Computed values

At the SOGGA level, hexagonal ordered Mo₀.₅W₀.₅SeTe in P6̄m2 shows a calculated band gap of 0.69 eV.
At the SevenNet-l3i5 (machine-learned potential) level, CaGeO₃ perovskite in Pnma (uniaxial strain ∥ [001]: +1%) shows an energy relative to the unstrained cell of 0.761 meV/atom and a uniaxial stress, positive in tension of 2.274 GPa.
At the SCAN level, NaGeSb in P3m1 shows a formation energy of -0.21 eV per atom.
At the HSE06 level, AgAlS2 in P3m1 (+2.25% shear strain between [0001] and [11-20]) shows a mean distance to the nearest neighbour of 2.408 Å, a shortest distance from Al to its first shell of neighbours of 2.371 Å and a longest distance from Al to its first shell of neighbours of 2.463 Å.
According to PBEsol, orthorhombic InAlBSb₃ in Pmn2₁ has a lowest optical phonon at the zone centre (negative if imaginary) of 30.71 cm⁻¹.
At the PBEsol level, rhombohedral ordered Cd₀.₄Hg₀.₄Zn₀.₂S in R3m (ε_biax = +0.75% in the (0001) plane) shows a lowest optical phonon at the zone centre (negative if imaginary) of 21.70 cm⁻¹.
At the TM level, rhombohedral In₅N₃P₂ in R3m shows a density of states within about 0.2 eV of the Fermi level of 0.071 states/eV per atom.
At the PBEsol level, rhombohedral BaAuZn₂ in R3m shows a resistivity at 300 K of 33.2 μΩ cm.
At the B3LYP level, rhombohedral PbB₂GeO₆ in R3̄ shows a bulk modulus of 126 GPa.
According to SevenNet-0 (machine-learned potential), layered hexagonal MgMoN₂ has a lowest optical phonon at the zone centre (negative if imaginary) of 86.31 cm⁻¹.
At the PBE0 level, monoclinic ordered K₀.₅Na₀.₅AgC₂N₂ in P2/m (under 4 GPa pressure) shows a volume of 16.5 Å³ per atom.
At the PET-MAD-S 1.6 (machine-learned potential) level, monoclinic ordered CdPbSe₀.₅S₁.₅ in C2 shows a shear modulus (Hill average) of 25.93 GPa, a Young's modulus (Hill average) of 66.84 GPa, a Poisson's ratio (Hill average) of 0.289, a longitudinal speed of sound in a polycrystal of 3.522 km/s, a transverse speed of sound in a polycrystal of 1.920 km/s and an elastic Debye temperature of 220.9 K.
At the PBEsol level, L12 VPd₃ (ε_biax = +2.4% in the (111) plane) (remark: not the ground state) shows a lowest optical phonon at the zone centre (negative if imaginary) of 116.8 cm⁻¹.
At the rSCAN level, B2 NiMn in Pm-3m (-0.8% uniaxial strain along [110]) shows a calculated band gap of 0.00 eV. Experimentally, unstrained NiMn (L1_0, P4/mmm) has a band gap of 0 eV (a metal, no gap).
At the r²SCAN+rVV10 level, trigonal TiPtS₂Se₂ in P3̄m1 shows a formation energy of -0.91 eV per atom.
At the rSCAN level, orthorhombic ordered AlP₀.₇₅Sb₀.₂₅ in Pmm2 shows a calculated band gap of 0.80 eV.
According to LDA, monoclinic HPbOI in C2/m has a volume of 20.0 Å³ per atom. In experiments on HPbOI (Pnma), the volume is 21.56 Å³/atom (diffraction).
At the optB86b-vdW level, trigonal Rb₂TeO₃ in P321 (ε_biax = +1.5% in the (0001) plane) shows an energy relative to the unstrained cell of 1.548 meV/atom and a mean in-plane stress, positive in tension of 0.863 GPa.
According to Stillinger-Weber (force field), trigonal ordered Cd₀.₈₇₅Hg₀.₁₂₅Se in P3m1 (remark: without LO-TO splitting) has a highest zone-center phonon frequency of 259 cm⁻¹.
According to r2SCAN, orthorhombic perovskite BaTiO₃ (applied [001]–[010] shear of +0.75%) has a calculated band gap of 2.63 eV. In the lab, unstrained BaTiO3 (tetragonal, P4mm) shows a band gap of 3.2 eV.
According to HISS, hexagonal CuInSn in P6₃mc (lattice fixed to that of AuInSn) has a calculated band gap of 0.00 eV.
According to PBEsol, V4InGaC2 in P-6m2 has a resistivity at 300 K of 22.7 μΩ cm.
At the PBEsol level, monoclinic Cd₇Se₂Te₅ in C2/m shows a volume of 25.7 Å³ per atom.
According to PBEsol, orthorhombic CoNiAl₂ in Pmc2₁ has a volume of 11.8 Å³ per atom.